Computed values

According to r²SCAN, Na₂AgI₄ (space group P6₃/mmc) has a density of 4.26 g/cm3, an energy above the convex hull of competing phases of 87 meV per atom, a cohesive energy of 2.29 eV per atom and a total DOS at the Fermi energy of 0.26 per eV per atom.
According to HSE, AgInAt₂ (space group I4/mcm) has a calculated Eg of 0.92 eV.
According to r2SCAN+rVV10, manganese nickel nitride (space group P4/nmm) has a formation energy from the elements of -0.39 eV per atom.
According to r²SCAN, Li₃Hf₄As₅ (space group R-3m) (no spin) has a bulk modulus K of 97 GPa.
According to r2SCAN+U, Ba2FeTiO6 (space group I4/mmm) has a magnetic moment per atom of 0.40 μB/atom.
At the r2SCAN+D3 level, Nb3SI7 (space group P3m1) shows a magnetic moment per atom of 0.00 μB/atom.
At the r²SCAN level, KFeO₃ (space group R-3) shows a formation energy from the elements of -1.46 eV per atom.
According to r²SCAN, olivine-type calcium orthogermanate has a volume per atom of 14.4 Å3/atom. In experiments on it, the volume is 14.46 Å³/atom (295 K, diffraction).